Simulation summary

Q: What does HSE06 with spin-orbit coupling give for CaMg₄Se₅ (I4/m)?
A: The Eg,dir − Eg (HSE06+SOC) is 0.45 eV and the Eg(HSE06) − Eg(HSE06+SOC) is 0.12 eV.

Task: estimate the PBEsol result for Re5IrAl7 (I4mm).
Answer: ΔHf -0.4 eV atom⁻¹

Task: estimate the r2SCAN+rVV10 result for Cs₂ZnSe₂ (C2/m).
Answer: density ρ 3.75 g/cm^3 and energy of cohesion 2.84 eV atom⁻¹

Q: What does r2SCANh give for CaMg₁₅Ge₁₆AsN₃₁ (P1)?
A: The calculated energy gap is 3.1 eV.

Q: What does r2SCAN give for SrPd₅Pt₃TlSi₈ (P1)?
A: The ΔHf is -0.6 eV atom⁻¹.

Q: What does r2SCAN give for VMo₂S₄ (C2/m)?
A: The average volume per atom is 17 Å³/atom.
When it is measured, the volume is 16.03 Å³/atom (diffraction).

Task: estimate the HSE06 result for ZnInSnN₃ (C222).
Answer: calculated minimum direct band gap 0.91 eV and bandgap calculated with spin–orbit coupling (SOC) 0.91 eV

Task: estimate the HSE06 result for NaCdBr3 (R-3).
Answer: ΔHf -1.3 eV atom⁻¹

Task: estimate the r2SCAN result for alpha-Li₂Te₂O₅.
Answer: ΔHf -1.5 eV atom⁻¹

Q: What does HSE06 give for Hg₃₆O₃₅(O₃) (P1)?
A: The calculated minimum direct band gap is 2.97 eV, the bandgap calculated with spin–orbit coupling (SOC) is 2.92 eV, the density ρ is 9.51 g/cm^3 and the formation energy with respect to competing phases is 29 meV atom⁻¹.

Task: estimate the HSE06 result for Ag₂CuAsS₄ (I4̄2m).
Answer: calculated minimum direct band gap 1.29 eV, bandgap calculated with spin–orbit coupling (SOC) 1.27 eV, density ρ 4.69 g/cm^3 and formation energy with respect to competing phases 37 meV atom⁻¹

Task: estimate the HSE06 result for CaCr2O4 (Cmcm).
Answer: ΔHf -2.5 eV atom⁻¹
Measurements on CaCr2O4 (Pnma) find a formation enthalpy of -1830 kJ/mol (298 K, thermochemical tables).

Task: estimate the r2SCAN result for Zr₂AlN (Cmcm).
Answer: average volume per atom 16 Å³/atom

Task: estimate the r2SCAN result for Na2ZnSnO4 (Pc).
Answer: magnetic moment 0.0 μB per atom

Q: What does r2SCAN give for the (101) surface of CuNiMn2S4 (I-42m)?
A: The specific surface energy is 0.8 J/m².

Q: What does r2SCAN give for the (100) facet of zinc-blende CdTe (F4̄3m)?
A: The specific surface energy is 0.3 J/m².

Task: estimate the the study of a defect (r2SCAN+rVV10, against HSE06's band edges) result for interstitial H in HgBeTe₂ (P4̄2c).
Answer: defect formation energy at mid-gap under the most favorable growth conditions 1.87 eV

Q: What does r2SCAN+rVV10 give for Ba2PdH4 (Pnma)?
A: The ΔHf is -0.6 eV atom⁻¹.

Q: What does HSE06 give for B₃C₁₇ (R3̄)?
A: The calculated minimum direct band gap is 1.59 eV.

Task: estimate the r2SCAN result for the (112̄0) facet of La₂AlRhO₆ (R3̄).
Answer: ionization potential (IP) 5.2 eV

Task: estimate the r2SCAN result for the (116) surface of PdAu7 (I4/mmm).
Answer: specific surface energy 1.0 J/m²

Task: estimate the r2SCAN result for the (211) surface of W2FeB2 (Immm).
Answer: work function 4.9 eV

Q: What does r2SCAN give for the (10-11) surface of CrRu11AlGe11 (P3)?
A: The specific surface energy is 1.9 J/m².

Task: estimate the r2SCAN result for the (010) surface of Na2Ba3Ca5B6N12 (P2/m) (remark: may be polar).
Answer: specific surface energy 1.2 J/m²